Calculated properties

Sn$_8$Pd$_{40}$Y$_7$La (I4/mmm) | r2SCAN | cell volume per atom: 18.1 Å3/atom
ordered SrCd$_{0.5}$Zn$_{1.5}$ (Cm) | r2SCAN | G: 16 GPa | elastic modulus (E): 42 GPa
rock-salt CaS (Fm-3m) | r2SCAN | bulk modulus K: 61 GPa [measured: bulk modulus 56.7 GPa (oldhamite, XRD under pressure)]
α-Al$_2$O$_3$ (R$\bar{3}$c) | r2SCAN+rVV10 | cell volume per atom: 8.5 Å3/atom [measured: volume 8.47 Å³/atom (diffraction)]
Ta$_5$N$_6$ (P6$_3$/mcm), dilute-limit Cu incorporation | r2SCAN | enthalpy of dissolution per Cu atom: -0.10 eV | enthalpy of solution of Cu at saturation: -0.10 eV | Cu impurity relaxation volume Ω$_{rel}$: -0.8 Å^3
CdC$_6$O$_4$N$_{10}$H$_8$ (C2/c) | HSE06 | calculated bandgap energy: 5.72 eV
cubic ScN | r2SCAN | density ρ: 4.30 g/cm³ | ΔE vs. competing phases: -280 meV/atom | atomisation energy per atom: 6.59 eV/atom [measured: density 4.21 g/cm³ (cubic, theoretical density), cohesive energy 6.7 eV per atom (rock-salt)]
Zn$_3$P$_2$S$_8$ (P$\bar{4}$n2) | r2SCAN | hole polaron level depth (ε$_{pol}$ − E$_{VBM}$): 0.79 eV | self-trapping energy E$_{ST}$ of a hole: 0.15 eV